Computed values

DFT-PBEsol gives a sheet of As4Se4BrClI2 (+1.5% uniaxial strain along a shortest lattice vector) a theoretical min. direct gap of 1.329 eV.

WC predicts that NaLiHg2Te2 [P-3m1, No. 164] has a D(E) averaged from about 0.2 eV below to about 0.2 eV above EF of 0.425 states/eV per atom.

DFT-PBEsol predicts that cubic perovskite YAlO3 has an electron band mass of 0.45 m0.

PET-MAD-S 1.6+D3(BJ) (machine-learned potential) gives HgMg3S2Se2 [Pmm2, No. 25] a lowest optical-branch frequency at the BZ center (negative for an imaginary mode) of 33.26 cm⁻¹.

DFT-PBE gives HfWO5 [Pm, No. 6] (+1.5% biaxial strain in the (100) plane) a lattice constant a of 3.896 Å, a b of 3.883 Å, a cell length c of 6.759 Å, a density of 7.319 g cm⁻³, a mean NN distance of 1.915 Å and a minimum first-shell coordination distance d_min of O of 1.802 Å.

CHGNet 0.3.0 (machine-learned potential) gives WCu5 [P6322, No. 182] (+5.4% shear strain between [1-100] and [11-20]) an energy difference ΔE with respect to the unstrained lattice of 2.529 meV per atom and a shearing stress (τ) of 1.305 GPa.

PET-OMat-S (machine-learned potential) gives spinel V3O4 (remark: not the ground state) a lowest optical-branch frequency at the BZ center (negative for an imaginary mode) of -197.2 cm⁻¹.

DFT-PBE predicts that SnSiO4 [F-43m, No. 216] has an electron band mass of 0.47 m0.

MACE-MPA-0 (machine-learned potential) gives a sheet of WTe2 a lowest optical-branch frequency at the BZ center (negative for an imaginary mode) of 114.9 cm⁻¹.

DFT-PBEsol predicts that delta′-NbN (-0.8% uniaxial strain along [1-100]) has a volume of 10.6 Å³ per atom. Experiment gives unstrained NbN (P63/mmc) a volume of 10.55 Å³/atom (diffraction).

DFT-PBEsol predicts that CrWN2 [P3m1, No. 156] (P3m1 order with 6% unlike pairs) has a volume of 9.0 Å³ per atom.

DFT-PBEsol gives LaMnRuSi2 [I-4m2, No. 119] (-1.5% uniaxial strain along [100]) a cell length c of 10.42 Å, a density of 6.853 g cm⁻³, a mean NN distance of 2.537 Å, a minimum first-shell coordination distance d_min of Si of 2.383 Å, a d_max from Si to its first coordination shell of 2.646 Å and a strain averaged over the two transverse directions of 0.503 %.